DFT results

tetragonal RuAu₆Al in P4/mmm by PBEsol => largest atomic spin magnetic moment 0.367 μB
InFeGaF6 in C2, spins 90° spiral by HISS => largest atomic spin magnetic moment 3.503 μB, relative energy ΔE (FM start = 0) -0.291 meV per Fe atom
Co2BC3 in Fmmm by LDA (remark: doubtful) => largest atomic spin magnetic moment 0.001 μB, spin polarization ratio near the Fermi energy -8.81 %
orthorhombic C₆H₁₅Cl₃CuN₂O in Pna2₁, at 0.5 GPa by B1WC => largest atomic spin magnetic moment 0.627 μB
tetragonal PbCrS₂ in P4/nmm by HSE06 => largest atomic spin magnetic moment 3.548 μB
tetragonal EuHCl (europium hydride chloride) in P4/nmm by PBEsol => largest atomic spin magnetic moment 6.635 μB
MnGeO3 in C2/c, spins alternating (001) planes by PBEsol+U => largest atomic spin magnetic moment 4.676 μB [lab value: MnGeO3 (C2/c): ordered moment = 4.29 μB (for Mn, 4 K, neutron powder diffraction)]
tetragonal Ag₂FeCuP₂O₈ in P-4 by optPBE-vdW => largest atomic spin magnetic moment 3.677 μB
ErPtO2 in R-3m, on the lattice of ErNiO2 by HSE06 => largest atomic spin magnetic moment 2.934 μB
Tb₃Ga₅O₁₂ garnet by HSE06 => largest atomic spin magnetic moment 5.931 μB
NpSO₅, 2D slab, +2.4% biaxial strain in its plane by PBEsol+U => largest atomic spin magnetic moment 0.784 μB
tetragonal Li₂MnCl₄ in I-42m, +1.6% biaxial strain in the (001) plane by r²SCAN => largest atomic spin magnetic moment 4.277 μB
tetragonal Mg₄MnSe₄Te in I-4 by PBEsol0 => largest atomic spin magnetic moment 4.493 μB
orthorhombic In₂CuVS₄ in Amm2 by HSEsol => largest atomic spin magnetic moment 1.986 μB
Li2PbMnCl6 in P-1, spins up-up-down by HSE06 => largest atomic spin magnetic moment 4.548 μB, energy difference ΔE with respect to the FM-initialised solution -0.207 meV per Mn atom
Ta3TiO8 in I-42m by HISS => largest atomic spin magnetic moment 0.862 μB
orthorhombic Ca₂Co₂CuO₅ in Amm2 by v2-sregTM => largest atomic spin magnetic moment 1.618 μB
rhombohedral FeZnTi₂O₆ in R3 by r²SCAN => largest atomic spin magnetic moment 3.679 μB
rhombohedral BaCoSe₂O₈ in R-3, spins 120° spiral by r²SCAN => largest atomic spin magnetic moment 2.597 μB, ΔE with respect to the parallel-spin start 1.067 meV per Co atom
rhombohedral RbErS₂ in R-3m by LDA (VWN) => largest atomic spin magnetic moment 2.691 μB
cubic Sr₂LuFeO₆ in Fm-3m by LAK => largest atomic spin magnetic moment 2.752 μB
MnPtTe in R3m, -1.5% uniaxial strain along [1-100], other dimensions held by HSE06 => largest atomic spin magnetic moment 4.410 μB
orthorhombic Cd₂FeHgTe₄ in Pmm2 by HSE06 => largest atomic spin magnetic moment 3.524 μB
trigonal CuAlF₆ in P-3, -2.4% biaxial strain in the (0001) plane by r²SCAN (remark: doubtful) => largest atomic spin magnetic moment 1.126 μB